Calculated properties

GGA-PBEsol gives stannite-type CZGSe a density of states within about 0.4 eV of the Fermi level of 0.124 states/eV per atom and a highest zone-centre vibration of the computed cell of 270.4 cm⁻¹. evGW@r²SCAN predicts that AlGaInSb3 (Cc) has a calculated band gap of 1.25 eV. rev-vdW-DF2 gives Ni4Ta (I4/m) an energy of formation of -0.27 eV per atom. rMS-RPBEl predicts that titanium orthosilicate (TiSiO4) (I-4) has a volume of 20.9 Å³ per atom. HSE gives NiAs-type niobium monosulfide (P6_3/mmc) a volume of 15.2 Å³ per atom. Measurements on it find a volume of 15.42 Å³/atom (diffraction). SevenNet-l3i5 (machine-learned potential) predicts that BiFeO4 (Cmmm) has a volume of 12.7 Å³ per atom. GGA-PBEsol gives NiCuO2 (C2/m) ((001) plane strained biaxially by +0.5%) a volume of 9.3 Å³ per atom. evGW0@r²SCAN gives In2YCsI4Br2 (P1) a calculated band gap of 4.04 eV. r²SCAN gives Na2SiSeO6 (R3) ((11-20) plane strained biaxially by +2.25%) a static permittivity of 8.0. HSE predicts that Cr3Al (Pm-3n) has a calculated band gap of 0.00 eV. sX-LDA gives barium triselenide (BaSe3) (P-42_1m) (under uniaxial strain of +3.6% in the [100] direction, other dimensions fixed) a calculated band gap of 1.40 eV. As measured, unstrained BaSe3 (P-421m) has a band gap of 1.6 eV (powder, optical absorption edge). GGA-PBEsol gives Ir3Ru (Pmmm) an electron-phonon coupling constant λ of 0.441 and an electrons' mean free path at 300 K of 7.690 nm. HSE predicts that Mg6Se5S (P-62m) has a calculated band gap of 3.47 eV. MACE-MPA-0 (machine-learned potential) gives Co2PdSn4 (R-3m) a bulk modulus of 99 GPa. r²SCAN+SOC predicts that HfCdN2 (R-3m) (biaxially strained by +1.6% in the (0001) plane, cell otherwise fixed) has an energy relative to the unstrained cell of 10.20 meV/atom and a mean in-plane stress, positive in tension of 7.794 GPa. vdW-DF2 gives AuYSi (P6_3mc) a density of states within about 0.2 eV of the Fermi level of 0.431 states/eV per atom. rigid-ion Morse (force field) predicts that ZrTi2Sr3O9 (P-3m1) has a volume of 12.8 Å³ per atom. AM05 gives Sn2In7 (P-31m) (remark: doubtful) a density of states within about 0.2 eV of the Fermi level of 0.451 states/eV per atom. GGA-PBEsol predicts that SnGeO4 (Pmmm) (+3% uniaxial strain parallel to [100]) has a lowest optical phonon at the zone centre (negative if imaginary) of 91.57 cm⁻¹. AM05 predicts that antiperovskite Sr3PbO (Pm-3m) (+2% biaxial strain in the (110) plane) (remark: without LO-TO splitting) has a top optical phonon of 240 cm⁻¹. DFT-LDA predicts that Al2InBP4 (R3m) has an energy of formation of -0.23 eV per atom. GGA-PBEsol gives GaCdRbBr6 (P312) a lowest optical phonon at the zone centre (negative if imaginary) of 31.73 cm⁻¹, a mean electronic relative permittivity of 3.376, a long-wavelength refractive index (mean over directions) of 1.837 and a birefringence (extraordinary less ordinary index) of -0.203. vdW-DF3-opt2 predicts that CaHOF (R3m) (-0.8% biaxial strain in the (0001) plane) has a volume of 13.4 Å³ per atom. HSE06+D3 predicts that Hg2Br3I (Cm) (at a pressure of 2 GPa) has a lattice constant a of 6.996 Å, a lattice constant b of 4.330 Å, a lattice constant c of 12.31 Å, a density of 6.838 g/cm³, a mean distance to the nearest neighbour of 2.527 Å and a shortest distance from Hg to its first shell of neighbours of 2.493 Å.